Ba₂La₂NiAs₄ (P2₁/m)
functional: r2SCAN
cell volume per atom: 29.9 Å^3/atom

Zn₂Ga₂AlAs₃S₂ (R3m)
functional: HSE06
cell volume per atom: 21.9 Å^3/atom

Ti3Rh5 (Pbam)
functional: r2SCAN
cell volume per atom: 14.3 Å^3/atom
observed: volume 14.24 Å³/atom (diffraction)

NiSe₄ (P2/m)
functional: r2SCAN+rVV10
cell volume per atom: 22.0 Å^3/atom

antimony arsenide (P2/m)
functional: r2SCAN+rVV10
cell volume per atom: 26.9 Å^3/atom
observed: SbAs (R-3m): volume 25.35 Å³/atom (diffraction)

RuWO4 (P21212)
functional: r2SCAN+U
cell volume per atom: 10.5 Å^3/atom

Hf₂Ni₉Ge (P4/mmm)
functional: PBEsol
cell volume per atom: 11.9 Å^3/atom

NiRh4Bi5 (Cmcm)
functional: r2SCAN+rVV10
cell volume per atom: 20.4 Å^3/atom

Co₅Zn₄ (I4/mmm)
functional: r2SCAN
cell volume per atom: 11.8 Å^3/atom

CoMn₂O₅ (Cc)
functional: r2SCAN+U
cell volume per atom: 9.4 Å^3/atom

NiAu4S3 (C2)
functional: r2SCAN+rVV10
cell volume per atom: 20.1 Å^3/atom

monoclinic tantalum ditelluride (C2/m), no spin
functional: r2SCAN+rVV10
cell volume per atom: 26.7 Å^3/atom
observed: TaTe2 (C2/m): volume 26.32 Å³/atom (diffraction)

YTaF₈ (P2₁/c)
functional: r2SCAN+rVV10
cell volume per atom: 12.3 Å^3/atom

Mn₂CoGe (I4̄m2)
functional: r2SCAN
cell volume per atom: 12.4 Å^3/atom

In₂GeTe₄ (P3̄m1)
functional: r2SCAN+rVV10
cell volume per atom: 34.4 Å^3/atom

Fe₄Mo₂O₉ (P1̄)
functional: r2SCAN+U
cell volume per atom: 10.8 Å^3/atom

Mo3BN5 (P-3)
functional: r2SCAN
cell volume per atom: 11.5 Å^3/atom

VMnRu₂ (Fm3̄m)
functional: r2SCAN
cell volume per atom: 13.4 Å^3/atom

Y₂Cu₂MgS₅ (P2₁/c)
functional: r2SCAN+rVV10
cell volume per atom: 18.8 Å^3/atom

ZnSn₂SiO₅ (P1̄)
functional: r2SCAN+rVV10
cell volume per atom: 15.5 Å^3/atom

silica (Pnma)
functional: r2SCAN
cell volume per atom: 11.6 Å^3/atom
observed: SiO2 (P3221): volume 12.56 Å³/atom (diffraction)

vanadium dioxyfluoride (P1)
functional: r2SCANh
cell volume per atom: 11.2 Å^3/atom

TiW₃Si₂ (P3₂12)
functional: r2SCAN
cell volume per atom: 14.5 Å^3/atom

vanadium monoxide (C2/m)
functional: r2SCAN+U
cell volume per atom: 10.7 Å^3/atom
observed: VO (Fm-3m): volume 8.57 Å³/atom (diffraction)

rubidium hexafluorogermanate (P6₃mc)
functional: r2SCAN
cell volume per atom: 16.3 Å^3/atom
observed: volume 16.35 Å³/atom (diffraction)

AgCu₂AsO₄ (I4/mcm)
functional: r2SCAN+rVV10
cell volume per atom: 14.2 Å^3/atom

SrCa2In2N4 (Pnnm)
functional: r2SCAN
cell volume per atom: 16.8 Å^3/atom

Zr₃CO₄ (R3̄m)
functional: r2SCAN+rVV10
cell volume per atom: 11.6 Å^3/atom

TiTaN3 (C2/m)
functional: r2SCAN
cell volume per atom: 12.5 Å^3/atom

Mg₂WSe₄ (Cm)
functional: r2SCAN+rVV10
cell volume per atom: 21.7 Å^3/atom

WMo₂N (P1̄)
functional: r2SCAN
cell volume per atom: 13.0 Å^3/atom

K₂NiC₂₅N(PF₆)F₄ (P1)
functional: r2SCAN+rVV10
cell volume per atom: 12.9 Å^3/atom